Computed values

PBEsol predicts that Sr2ZnSi3 (space group Cm) has a mean distance from the Si site to its first shell of neighbours of 2.828 Å.
HSE06+D3(BJ) predicts that Ge3S5Se (space group Cm, No. 8) has a formation energy of -0.37 eV/atom.
PBEsol predicts that Al4PAsSb2 (space group R3m, No. 160) has a transverse speed of sound in a polycrystal of 3.003 km/s and an elastic Debye temperature of 339.3 K.
HSE06 gives InGa2Al3P6 (space group P3m1, No. 156) a transverse speed of sound in a polycrystal of 3.775 km/s and an elastic Debye temperature of 450.8 K.
HSE06 predicts that Mg2LaY3 (space group P4/mmm, No. 123) has a density of states within about 0.4 eV of the Fermi level of 1.014 states/eV per atom and an energy of mixing from MgLa2 and MgY2 in the P4/mmm structure of 5.459 meV/atom.
PET-OMAD-S (machine-learned potential) predicts that Rb2InBiI6 (space group R3, No. 146) (under an applied pressure of 3 GPa) has a volume of 37.8 Å³/atom.
r2SCAN gives YKSTe (space group R3m, No. 160) a volume of 30.9 Å³/atom.
r2SCAN predicts that Ca2AlBiO6 (space group R3) has a calculated smallest direct gap of 2.647 eV.
r2SCAN+D3(BJ) gives NbS2 (space group P63/mmc, No. 194) a density of states within about 0.4 eV of the Fermi level of 0.583 states/eV per atom.
mBEEF predicts that BeZnSTe (space group R3m, No. 160) (uniaxial [0001] strain of +1.6%) has an energy relative to the unstrained cell of 2.628 meV/atom and a uniaxial stress, positive in tension of 2.275 GPa.
PBEsol predicts that CsVTe3 (space group C2221, No. 20) (keeping the CsVSe3 lattice) has a lowest optical phonon at the zone centre (negative if imaginary) of 38.36 cm⁻¹.
LDA gives Ca2PtAu (space group Amm2, No. 38) (remark: doubtful: it includes the strain energy of another functional's geometry) a formation energy of -0.83 eV/atom.
rSCAN predicts that Ba2ZrPdO6 (space group Fm-3m, No. 225) (remark: doubtful) has an electron effective mass of 0.38 m_e.
PBEsol predicts that NiAs-type NbS (space group P63/mmc) (+2% uniaxial strain along [1-100]) has a volume of 15.2 Å³/atom. As measured, unstrained NbS (P63/mmc) has a volume of 15.42 Å³/atom (diffraction).
PBEsol+D3(BJ) gives monoclinic Cu2SiS3 (+3% equibiaxial strain in (001)) a calculated smallest direct gap of 0.973 eV. In the lab, unstrained Cu2SiS3 (Cc) shows a band gap of 2.56 eV (powder).
r2SCAN gives CdSiO3 (space group R-3, No. 148) a calculated smallest direct gap of 3.246 eV. In experiments on CdSiO3 (P21/c), the band gap is 5.1 eV (powder, 10 K, synchrotron UV-VUV luminescence excitation edge).